Computed values

Calculations on YCuSe2 in P21/c with r2SCAN+rVV10 yield a mass per unit volume of 6.19 g/cm3, a decomposition energy ΔE_d (compound minus competing phases) of -5 meV per atom and an atomisation energy per atom of 4.90 eV per atom. Experimentally, YCuSe2 (trigonal, P-3) has a density of 5.57 g/cm³ (X-ray).
Calculations on tetragonal Ti2Mn4Pd3 in P4/nmm with DFT-r2SCAN yield a total magnetic moment per atom of 0.0 Bohr magnetons per atom.
With r2SCAN+rVV10, we obtain for rhombohedral TlTbTe2 in R-3m a mean atomic volume of 34 Å3/atom.
Calculations on Cs3TlF6 in Fm-3m with DFT-HSE06 yield a mean atomic volume of 25 Å3/atom. In the lab, Cs3TlF6 (I4/mmm) shows a volume of 22.22 Å³/atom (diffraction).
With r2SCAN+U, we obtain for triclinic Mg2Co3O8 in P-1 a largest atom-resolved magnetic moment of 0.90 Bohr magnetons, a magnetic polarization J of 0.00 T and an energetic preference for ferromagnetism over the lowest-lying alternative ordering of -4 meV per magnetic atom.
With DFT-r2SCAN, we obtain for triclinic CsMoF4 in P1 a formation enthalpy of -2.8 eV per atom.
Calculations on orthorhombic Cs2CrCl4 in Cmce with r2SCAN+U (remark: the magnetic order is undecided) yield a largest atom-resolved magnetic moment of 3.48 Bohr magnetons, a magnetic polarization J of 0.21 T and an energetic preference for ferromagnetism over the lowest-lying alternative ordering of 0.0 meV per magnetic atom.
With DD-r2SCANH with spin-orbit coupling, we obtain for BaSrPtH6 in Pbam a theoretical band-gap energy of 2.5 eV.
With DFT-r2SCAN, we obtain for Nb5Ge3 in P63/mcm a mass per unit volume of 8.37 g/cm3, an atomisation energy per atom of 5.95 eV per atom and a D(E_F) of 0.54 per eV per atom. In the lab, Nb5Ge3 (W5Si3 type, I4/mcm) shows a density of 8.55 g/cm³ (X-ray density).
Calculations on tetragonal Rb2CaBr4 in I4/mmm with r2SCAN+rVV10 yield a mean atomic volume of 38 Å3/atom.
Calculations on tetragonal RbAuF2 in P4/mmm with DFT-r2SCAN yield a mean atomic volume of 21 Å3/atom.
Calculations on tetragonal Sr3CaTiO6 in I4mm with DFT-r2SCAN yield a mass per unit volume of 4.59 g/cm3 and an atomisation energy per atom of 5.85 eV per atom.
Calculations on Fe(OH)Cl in I-4 with DFT-r2SCAN yield a formation enthalpy of -1.1 eV per atom.
With DFT-r2SCAN, we obtain for CoMnO4 in P-421m a mean atomic volume of 9 Å3/atom.
Calculations on orthorhombic U3Co2Si7 in Cmmm with DFT-PBEsol yield a Hubbard-I f-to-conduction-band excitation energy of 3.2 eV.
Calculations on Be2CrF6 in C2/m (transition: Néel) with PBE force theorem yield a θ_CW (magnetic force theorem) of -984 K.
Calculations on cubic CsSn2O3F3 in F-43m with DFT-r2SCAN yield a bulk modulus B of 82 GPa.
With r2SCAN+rVV10, we obtain for Ba3H3O in P-31m a theoretical band-gap energy of 0.0 eV.
Calculations on monoclinic GeP with r2SCAN+D4 yield a total magnetic moment per atom of 0.0 Bohr magnetons per atom.
Calculations on monoclinic RaNi2Sb2 in C2/m with PBEsol+DMFT at 600 K with a fixed double counting, paramagnetic yield a theoretical paramagnetic-phase band gap from dynamical mean-field theory of 0.0 eV, a DMFT quasiparticle mass enhancement m*/m_b of 1.2, a coefficient of the T-linear electronic heat capacity per formula unit in DMFT of 10.1 mJ/(mol K²), a largest DMFT instantaneous on-site magnetic moment (z component) of 0.97 Bohr magnetons and a largest long-time local moment (z component, paramagnetic DMFT) of 0.1 Bohr magnetons.
Calculations on KOsO3 in Pm-3m with DFT-r2SCAN yield a mass per unit volume of 7.81 g/cm3, a decomposition energy ΔE_d (compound minus competing phases) of 43 meV per atom and an atomisation energy per atom of 4.93 eV per atom.
Calculations on rhombohedral VTcF6 in R-3 with r2SCAN+U yield a largest atom-resolved magnetic moment of 2.10 Bohr magnetons, a magnetic polarization J of 0.00 T and an energetic preference for ferromagnetism over the lowest-lying alternative ordering of -107.6 meV per magnetic atom.
Calculations on rhombohedral MgSnO3 in R3c with r2SCANh yield a formation enthalpy of -2.3 eV per atom.
Calculations on tetragonal MnP in P4/nmm with DFT-r2SCAN yield a largest atom-resolved magnetic moment of 3.32 Bohr magnetons, a magnetic polarization J of 0.00 T, a magnitude of the spin polarization at the Fermi level of 0.0 % and an energetic preference for ferromagnetism over the lowest-lying alternative ordering of -180 meV per magnetic atom. Experimentally, MnP (MnP type, Pnma) has a saturation moment per atom of 0.65 μB (saturation magnetisation). Experimentally, MnP (Pnma) has an ordered moment of 1.3 μB (for Mn).